PET-MAD-S 1.6 (machine-learned potential) run on Sn3Sb4 (P63/m) finished: average volume per atom = 39.4 A^3/atom
DFT (PBE) run on ZrMoP2 (Imm2), +1% uniaxial strain along [001] finished: average DOS within approximately ±0.2 eV of the Fermi level = 0.293 states/eV per atom
DFT (PBEsol) run on rhombohedral N2WZr (R-3m, no. 166) finished: ΔH_f = -1.01 eV per atom
EAM (force field) run on monoclinic Mo5W2 (C2/m, no. 12), at 5 GPa finished: average volume per atom = 15.5 A^3/atom
SevenNet-0 (machine-learned potential) run on GaAlO3 (R3m) finished: elastic stiffness coefficient c44 = 99.62 GPa, Poisson's ratio from the Hill-averaged bulk and shear moduli = 0.307, polycrystalline longitudinal elastic wave velocity v_l = 7.828 km s⁻¹, aggregate shear-wave velocity V_S = 4.134 km s⁻¹, θ_D from elastic constants = 641.5 K
DFT (PBEsol) run on monoclinic AsNb2P (Cm, no. 8), -1.5% axial strain in the [100] direction finished: average volume per atom = 16.2 A^3/atom
PET-MAD-S 1.6 (machine-learned potential) run on orthorhombic Al2CuNi (Imm2, no. 44) finished: average volume per atom = 12.7 A^3/atom
PET-OMat-S (machine-learned potential) run on orthorhombic FeMnNiPt (Pmmm, no. 47), biaxial ε_∥ = +1%, (001) plane finished: average volume per atom = 13.1 A^3/atom
DFT (PBE) run on rhombohedral BiO6RuTi2 (R3, no. 146) finished: average DOS within approximately ±0.2 eV of the Fermi level = 0.343 states/eV per atom
r2SCAN meta-GGA run on monoclinic Mo4SSe7 (Pm, no. 6) finished: calculated band gap = 0.83 eV
PBE+U run on hexagonal CrGaMn4O7 (P63/mmc, no. 194) finished: a-axis length = 3.344 Å, unit cell dimension c = 34.06 Å
DFT (PBEsol) run on MnFeCo (I4mm), +3.38% shear strain between [100] and [001] (remark: doubtful) finished: magnetic moment = 0.43 μB/atom
DFT (PBEsol) run on PtNiGe2 (Pmn21), -3% uniaxial strain along [010] finished: average DOS within approximately ±0.2 eV of the Fermi level = 0.362 states/eV per atom, energy difference ΔE with respect to the unstrained lattice = 5.505 meV per atom, longitudinal stress in uniaxial tension (+) or compression (−) = -3.804 GPa
HSE06 hybrid DFT run on rhombohedral GeMg2O6Ti (R3, no. 146), +1% axial strain in the [0001] direction finished: calculated lowest direct bandgap = 5.129 eV
DFT (PBEsol) run on monoclinic Al2As5Ga2In (Cm, no. 8), +1% axial strain in the [010] direction finished: average volume per atom = 24.5 A^3/atom
rev-vdW-DF2 run on CdAgCu (Imma) (remark: doubtful: it includes the strain energy of another functional's geometry) finished: ΔH_f = 0.06 eV per atom
CHGNet 0.3.0 (machine-learned potential) run on tetragonal CoRh (P4/mmm, no. 123), at 3 GPa finished: average volume per atom = 12.4 A^3/atom
r2SCAN meta-GGA run on monoclinic C4MoTaZr2 (C2/m, no. 12), (100) biaxial strain, ε_∥ = +3%, ε_⊥ = 0 finished: average nearest-neighbor distance = 2.295 Å, distance from carbon to the closest atom in its first coordination shell = 2.269 Å, distance from C to its farthest first-shell neighbor = 2.373 Å
MACE-MPA-0+D3(BJ) (machine-learned potential) run on trigonal S3SeZr2 (P-3m1, no. 164) finished: lowest ω_opt(Γ) (< 0 if imaginary) = 15.88 cm⁻¹
PBE+D3 run on orthorhombic AlAsBiIn (Pmm2, no. 25) finished: lowest ω_opt(Γ) (< 0 if imaginary) = 38.10 cm⁻¹
r2SCAN+D3(BJ) run on tetragonal CdO2Sn (P4/nmm, no. 129), at 0.5 GPa finished: CBM effective mass = 0.47 m_e
PET-OMAD-S (machine-learned potential) run on tetragonal lithium niobate (P4/mbm, no. 127) finished: G_VRH = 94.01 GPa, Young's modulus E in the Hill approximation = 232.2 GPa, relative total energy (R3c phase taken as zero) = 100.0 meV per atom, Poisson's ratio from the Hill-averaged bulk and shear moduli = 0.235, polycrystalline longitudinal elastic wave velocity v_l = 7.882 km s⁻¹, aggregate shear-wave velocity V_S = 4.640 km s⁻¹; vs experimental value: LiNbO3 (R3c): Young's modulus = 170 GPa, Poisson's ratio = 0.25, longitudinal speed of sound = 6.6 km/s (single crystal); LiNbO3 (trigonal, R3c): shear modulus = 66.2 GPa (single crystal, 293 K, Hill average of single-crystal constants, adiabatic, resonance), transverse speed of sound = 3.777 km/s (single crystal, 293 K, Hill average of single-crystal constants, adiabatic, resonance)
PBE+D3(BJ) run on trigonal MoS3SeW (P3m1, no. 156) finished: average volume per atom = 17.9 A^3/atom
DFT (PBE) run on hexagonal tungsten trioxide (P6/mmm, no. 191), -1% axial strain in the [11-20] direction (remark: doubtful) finished: hole effective mass (harmonic mean over directions) = 1.914 m_e
MACE-MPA-0 (machine-learned potential) run on cubic strontium titanate (Pm-3m, no. 221), (001) biaxial strain, ε_∥ = -4.5%, ε_⊥ = 0 finished: energy difference ΔE with respect to the unstrained lattice = 74.92 meV per atom, average of the two in-plane principal stresses (tension taken as positive) = -24.59 GPa
GFN1-xTB (tight binding) run on monoclinic Al4AsP3 (Pm, no. 6), biaxial ε_∥ = -0.75%, (100) plane finished: average volume per atom = 21.2 A^3/atom
PBE+D3(BJ) run on tetragonal Cl6CsPb2Rb (P4/mmm, no. 123) (remark: doubtful: it includes the strain energy of another functional's geometry) finished: ΔH_f = -1.62 eV per atom
r2SCAN+rVV10 run on hexagonal SSeW (P-6m2, no. 187) finished: calculated band gap = 0.91 eV; vs experimental value: SSeW (P3m1): optical gap = 1.9 eV (film, 1 layer, 0 K, photoluminescence)
B3LYP run on CuGaSSe (Cc), -2.4% biaxial strain in the (100) plane finished: calculated lowest direct bandgap = 1.898 eV; vs experimental value: unstrained CuGaSSe (I-42d): optical gap = 1.92 eV (temperature not clearly stated, probably 77 K, absorption)
PBE+D3(BJ) run on orthorhombic C5Si4Sn (Imm2, no. 44) (remark: doubtful: it includes the strain energy of another functional's geometry) finished: ΔH_f = -0.02 eV per atom
DFT (PBEsol) run on AlBN2 (P3m1), at 4 GPa finished: calculated band gap = 4.00 eV
DFT (PBEsol) run on monoclinic As2CrKS7 (C2, no. 5), biaxial ε_∥ = +1.6%, (001) plane finished: maximum local spin moment = 2.684 μB, energy difference ΔE with respect to the unstrained lattice = 2.165 meV per atom, average of the two in-plane principal stresses (tension taken as positive) = 0.932 GPa